Compound  Symmetry  measured  Method  Result
Co₃Ir₆Ni₂  P1̄, #2  -  DFT (r2SCAN)  calculated band gap 0.00 eV
Ag₈Mg₂Sn  C2/m, #12  -  DFT (r2SCAN)  unscreened intraband plasma energy 6.49 eV; lowest bare plasma energy over all polarisations 6.08 eV; lowest plasmon energy 8.03 eV; Q_LSP (−ε′/ε″) at 633 nm 1.7; absorptance averaged over the solar spectrum in the opaque limit 19 %; luminous transmittance of a 10 nm thick film 32 %
O₇RuY₃  Amm2, #38  -  DFT (r2SCAN)  DOS effective mass m_d* of the conduction band 1.1 mₑ; N_c at room temperature 2.9e+19 cm⁻³; energy difference from the first conduction band to the next with the same spin 0.50 eV; hole effective mass 4.9 mₑ; hole DOS mass m_dh 9.8 mₑ; effective density of states in the valence band at room temperature 7.7e+20 cm⁻³
Ca2SiS4  P21  -  DFT (r2SCAN)  enthalpy of formation -1.73 eV per atom
AuGa₃Mg₃  C2/m, #12  -  DFT (r2SCAN)  enthalpy of formation -0.28 eV per atom
InK₄Np₃Se₈  R3̄m, #166  -  r2SCAN+rVV10  spin polarization of the current -5 %
Cl₆GeRb₂Sr  P2₁/c, #14  -  r2SCAN+rVV10  number of electrons in occupied 4p states per Rb atom 6.0; occupied Rb 4p band centre relative to the VBM -9.46 eV; number of electrons in occupied 4s states per Ge atom 2.0; occupied Ge 4s band centre relative to the VBM -5.37 eV; number of electrons in occupied 4p states per Ge atom 1.5; number of electrons in occupied 3p states per Cl atom 5.7
AlNiO₆Y₂  P2₁/c, #14  -  r2SCAN+U  DOS effective mass m_d* of the conduction band 4.6 mₑ; N_c at room temperature 2.5e+20 cm⁻³; energy difference from the first conduction band to the next with the same spin 0.00 eV; opposite-spin CB edge relative to the overall CB minimum 1.65 eV; hole effective mass 3.5 mₑ; hole DOS mass m_dh 3.4 mₑ
CrPSSe₃  C2/m, #12  -  r2SCAN+rVV10  C11 117 GPa; C12 32.4 GPa; C13 14.3 GPa; C22 74.4 GPa; C23 9.9 GPa; C33 29.6 GPa
Ca2InGa2  Cmmm  -  DFT (r2SCAN)  imaginary part of the dielectric constant due to interband transitions at 0.5 eV 36; imaginary part of the dielectric constant due to interband transitions at 0.75 eV 16; imaginary part of the dielectric constant due to interband transitions at 1 eV 15; imaginary part of the dielectric constant due to interband transitions at 1.25 eV 18; imaginary part of the dielectric constant due to interband transitions at 1.5 eV 17; imaginary part of the dielectric constant due to interband transitions at 2 eV 19
CuPd₆SiSr₂  C2/m, #12  -  DFT (r2SCAN)  number of electrons in occupied 4d states per Pd atom 9.5; normalized first moment of the occupied Pd 4d projected density of states about E_F -2.76 eV; number of electrons in occupied 3d states per Cu atom 9.8; normalized first moment of the occupied Cu 3d projected density of states about E_F -2.40 eV; number of electrons in occupied 3p states per Si atom 2.7; normalized first moment of the occupied Si 3p projected density of states about E_F -3.82 eV
Cu₂MgRuY₄  R3̄m, #166  -  DFT (r2SCAN)  hyperbolic bandwidth 0.00 eV; mean imaginary part of the interband dielectric function from 800 to 2500 nm 28
Ni₂RhSb  P4/mmm, #123  -  DFT (r2SCAN)  color coordinate L* 84; CIELAB a* 0.00; yellowness (b*) 6; C*_ab 6
HgC₄N₃H₅Cl₂  P2₁/m, #11  -  r2SCAN+rVV10  d_NN(N–H) 1.01 angstrom; d_NN(C–H) 1.08 angstrom; d_NN(C–N) 1.33 angstrom; d_NN(H–Cl) 2.24 angstrom; d_NN(Hg–Cl) 2.50 angstrom
Br₅K₃Mn  I4/mcm, #140  -  r2SCAN+U+rVV10  DOS effective mass m_d* of the conduction band 1.1 mₑ; N_c at room temperature 2.8e+19 cm⁻³; energy difference from the first conduction band to the next with the same spin 0.07 eV; hole effective mass 4.0 mₑ; hole DOS mass m_dh 2.9 mₑ; effective density of states in the valence band at room temperature 1.3e+20 cm⁻³
B2 TaRu  Pm-3m  volume 16.19 Å³/atom (diffraction)  DFT (r2SCAN)  V/N 15.8 Å3/atom
diantimony triselenide  C2/m, #12  -  r2SCAN+rVV10  hole effective mass at 10° from the normal to the ab plane 0.30 mₑ; hole eff. mass (b direction) 0.54 mₑ; effective mass of holes at 10° to the a-axis 0.60 mₑ
potassium trifluoromanganate  Imma, #74  -  r2SCAN+U  DOS effective mass m_d* of the conduction band 0.52 mₑ; N_c at room temperature 9.5e+18 cm⁻³; energy difference from the first conduction band to the next with the same spin 1.52 eV; hole effective mass 12 mₑ; hole DOS mass m_dh 29 mₑ; effective density of states in the valence band at room temperature 3.9e+21 cm⁻³
Ba3LaAg4  P4/mmm  -  DFT (r2SCAN)  number of electrons in occupied 4d states per Ag atom 9.9; normalized first moment of the occupied Ag 4d projected density of states about E_F -4.96 eV
La2Fe5C4  Fmmm  -  DFT (r2SCAN)  calculated band gap 0.00 eV
Ta3NbW2  P4/mmm  -  DFT (r2SCAN)  V/N 17.2 Å3/atom
Ga₂Hf₂Sc  P4/mbm, #127  -  DFT (r2SCAN)  number of electrons in occupied 4p states per Ga atom 2.5; normalized first moment of the occupied Ga 4p projected density of states about E_F -2.44 eV
Ni₂SnY₅  I4/mcm, #140  -  DFT (r2SCAN)  Ni atomic magnetic moment μ(Ni) 0.04 μB
BiMgO3  P21/c  -  GW (G0W0@r2SCAN)  calculated minimum direct energy gap 3.03 eV; quasiparticle renormalization factor Z at the VBM 0.74; quasiparticle renormalization factor Z at the CBM 0.77; calculated band gap with SOC 2.50 eV; calculated direct gap E_g,dir with spin-orbit coupling included 2.94 eV